DFT results

Mg4SnSiO8 (P3m1), -1% uniaxial strain along [1-100]
functional: HSE03
theoretical Eg^dir: 4.517 eV

CTe2 (P42/mnm)
functional: HSE06+D3
theoretical Eg^dir: 1.939 eV

Be2CdS3 (Cc), in the unit cell of MgBe2S3
functional: HSE06
theoretical Eg^dir: 4.111 eV
optical transition energy (median): 8.111 eV

HgCd2Se2Te (P3m1)
functional: HSEsol
theoretical Eg^dir: 0.293 eV
optical transition energy (median): 4.085 eV

2H-SnS2 (P-3m1), +3.6% shear strain between [1-100] and [11-20]
functional: r2SCAN0
theoretical Eg^dir: 3.710 eV
experimental value: unstrained SnS2 (CdI2 type (C6), P-3m1): smallest direct gap 2.88 eV (direct transition, optical absorption)

Zn3MgO4 (Cm)
functional: GW (G0W0 from PBE)
theoretical Eg^dir: 2.725 eV
experimental value: Mg0.25Zn0.75O (alloy, wurtzite, P63mc): band gap 3.8 eV (film, 300 K, optical absorption)

GaAlRb2S4 (C2)
functional: DD-r2SCANH
remark: doubtful: the cell may not be fully relaxed
theoretical Eg^dir: 5.459 eV

CO2 (P42/mnm)
functional: rMGGAC
theoretical Eg^dir: 8.143 eV

Al2TeS4 (C2/m), under +1.5% shear between [010] and [100]
functional: rev-vdW-DF2
theoretical Eg^dir: 1.706 eV

C15Bi2O15W3 (P-1), at 1 gigapascals
functional: DD-PBE0+SOC
theoretical Eg^dir: 2.846 eV

InAlPSb (P-4m2)
functional: r2SCAN
theoretical Eg^dir: 0.534 eV

SnGe3O8 (C2/m), -2% [100] uniaxial strain
functional: GLLB-SC
theoretical Eg^dir: 3.327 eV

Al3InB2N6 (P3m1), at 10 gigapascals
functional: GW (G0W0 from PBE)
theoretical Eg^dir: 2.166 eV

C26H26Br2N2Te3 (P-1)
functional: LDA
theoretical Eg^dir: 0.789 eV

Ag2CaS2 (P-3m1)
functional: evGW@r2SCAN
theoretical Eg^dir: 2.139 eV
optical transition energy (median): 6.729 eV

AlGaCu2O4 (P-3m1)
functional: LDA
theoretical Eg^dir: 2.120 eV

HgBa2As2 (Cmc21)
functional: r2SCAN0
theoretical Eg^dir: 1.309 eV

La2Zr2O7 (Fd-3m), +1% biaxial strain in the (001) plane
functional: r2SCAN
theoretical Eg^dir: 4.488 eV

Mg5CaAs4 (P-3m1)
functional: HSEsol
theoretical Eg^dir: 1.902 eV
harmonic mean of the directional hole effective masses: 0.240 m_e

half-Heusler SnNiHf (F-43m)
functional: GW (G0W0 from PBE)
theoretical Eg^dir: 1.884 eV

MnLa2BaS5 (I4/mcm), ferromagnetic (101) planes stacked antiferromagnetically
functional: HSE06
theoretical Eg^dir: 2.351 eV
max. atomic spin moment ms: 4.322 μ_B
experimental value: MnLa2BaS5 (I4/mcm): ordered moment 4.21 μB (for Mn, at 7 K, by neutron diffraction, on a powder)

GaZnAsS (R3m), +1.6% (0001) biaxial strain, out-of-plane dimension fixed
functional: r2SCAN
theoretical Eg^dir: 1.376 eV

BeP2 (P21/c)
functional: HSE06
theoretical Eg^dir: 1.807 eV

MgHgSe2 (R3m)
functional: r2SCAN-L
theoretical Eg^dir: 0.523 eV

AuRbCl4 (P21/c)
functional: optB88-vdW
theoretical Eg^dir: 1.026 eV

N (P63/mmc), biaxially strained by -2% in the (0001) plane
functional: GLLB-SC
theoretical Eg^dir: 11.16 eV
experimental value: N2 (Pa-3): optical gap 8.5 eV (film, 6 K, VUV absorption)

CaMg2P2 (I4/mmm)
functional: LDA
theoretical Eg^dir: 1.127 eV

rhombohedral BN, under +1.5% shear between [1-100] and [11-20]
functional: DD-RSH-CAM
theoretical Eg^dir: 7.502 eV
experimental value: BN (hexagonal layered, P63/mmc): smallest direct gap 6.36 eV (film, 300 K, photocurrent excitation spectroscopy)

β-GaS (P63/mmc), -1.5% [11-20] uniaxial strain
functional: LDA
theoretical Eg^dir: 1.697 eV
experimental value: unstrained GaS (P63/mmc): smallest direct gap 2.92 eV (modulated reflectance at room temperature)

In3P2As (I-4m2)
functional: HSE06
theoretical Eg^dir: 1.018 eV

Na3Cs3Sb2 (P3m1), in the unit cell of Cs3Na3Bi2
functional: HSE06
theoretical Eg^dir: 0.543 eV

Ga2Ru (Fddd), biaxially strained by +0.5% in the (001) plane
functional: MS1
theoretical Eg^dir: 1.153 eV